Computed values

WSb2O6 in Pc by DFT-HSE06 -> computed least direct gap 3.04 eV, computed band gap with spin-orbit coupling 2.92 eV, density 6.68 g/cm³, energy above competing phases -4 meV/atom [measured: WSb2O6 (tungstibite, P21212): density 6.9 g/cm³ (single crystal); WSb2O6 (P-1): band gap 2.42 eV (nanostructure, UV-vis absorption edge of a suspension)]
orthorhombic europium vanadium oxide EuVO3 in No. 62 by DFT-r2SCAN -> largest atomic moment 6.43 μB, magnetisation 0.00 T, size of the spin polarisation at Fermi level 0.0 %, lead of parallel spins over the best other order -6 meV per magnetic atom
cubic cesium cobalt thallium hydride Cs2CoTlH6 in No. 225 by DFT-HSE06 -> computed band gap 3.0 eV
monoclinic barium lutetium selenide BaLu2Se4 in No. 10 by HSEsol -> computed least direct gap 1.77 eV, density 6.28 g/cm³ [measured: BaLu2Se4 (CaFe2O4 type, Pnma): density 6.97 g/cm³ (X-ray)]